First-principles data

HSE06 predicts that MnCrN2F2 in No. 65 (1:1 superlattice) has a max. atomic spin moment ms of 3.659 Bohr magnetons. PBEsol gives FeCoSb2PS in No. 6 (1:1 superlattice) an atomic volume of 16 Å³ per atom. r²SCAN+SOC predicts that a free-standing 2D crystal of PbGeSe2Te has a theoretical bandgap energy of 0.0 eV. PBE+D3(BJ) gives SnSSe in C2/m an average nearest-neighbor distance around S (CN = 3) of 2.597 Å. PBEsol predicts that Y2PtAuZn2 in No. 99 (1:1 superlattice) has an E_form of -0.6 eV per atom. Experiment gives SnO2 (P42/mnm) a shear modulus of 101.8 GPa (single crystal, average of measured elastic constants), a Young's modulus of 263 GPa (298 K), a C11 of 261.7 GPa (single crystal), a C12 of 177.2 GPa (single crystal), a C13 of 155.5 GPa (cassiterite (rutile structure), 298 K) and a C33 of 449.6 GPa (single crystal). rigid-ion Morse (force field) predicts that rutile tin dioxide has a G_VRH of 116.7 GPa, a Young's modulus (Voigt–Reuss–Hill average) of 296.1 GPa, a C11 of 302.2 GPa, a C12 of 188.1 GPa, a C13 of 131.4 GPa and a C33 of 421.6 GPa. PBE gives SnGeSe2 in No. 8 a ρ of 5.628 g/cm3, a mean nearest-neighbour distance of 2.739 Å, a cell parameter a of 7.401 Å, a lattice constant b of 4.115 Å, a c of 7.149 Å and a ∠(a, c) of the conventional cell of 108.8 degrees. HSE06@PBE gives HfZrCl8 in P2 (1 + 1 superlattice) a theoretical bandgap energy of 5.2 eV. PBE predicts that PdPtGeSi in No. 6 (1:1 superlattice) has an average nearest-neighbor distance around Pt (CN = 10) of 2.727 Å and an average nearest-neighbor distance around Pd (CN = 10) of 2.730 Å. PBEsol predicts that Ta2W2GeSi7 in No. 44 (1:1 superlattice) has an E_form of -0.4 eV per atom. PBEsol gives TaSbNb2C2S2 in Pmn21 (2 + 2 superlattice) an electronic DOS in a window of about ±0.4 eV centered on the Fermi energy of 0.451 states/eV per atom. PBEsol gives CdHgZn2S2Se2 in P3m1 (1 + 1 superlattice) (remark: doubtful) a static k value of 13. r2SCAN predicts that Ti4AlInN2 in P-6m2 (1 + 1 superlattice) has an E_form of -1.3 eV per atom. rev-vdW-DF2 predicts that a free-standing 2D crystal of tungsten dioxide has a theoretical lowest direct band-gap energy E_dir of 1.928 eV. Measurements on SrTiO3 (Pm-3m) find an electron mass of 1.8 mₑ (roughly, a density-of-states mass, at light doping, below 9 K, from the electronic specific heat, on Nb-doped single crystals). LDA+U predicts that strontium titanate in No. 99 has a conduction-band effective mass of 0.63 mₑ. PET-OMat-S (machine-learned potential) predicts that MnCoPtNi in No. 47 has an atomic volume of 13 Å³ per atom.